| Crystal | Space group | Case | Method | Atomic volume [Å³ per atom] | experimental value |
|---|---|---|---|---|---|
| ZnBeSTe | No. 8 | -0.8% biaxial strain parallel to (001) | MACE-MPA-0 (machine-learned potential) | 21 | - |
| Sr-Mg compound SrMg | No. 221 | - | PBE | 37 | - |
| indium oxide In2O3 | No. 164 | - | PET-MAD-S 1.6 (machine-learned potential) | 12 | In2O3 (R-3c): volume 12.61 Å³/atom (diffraction) |
| SbAlSe2Te | R3m | - | PBE+D3(BJ) | 25 | - |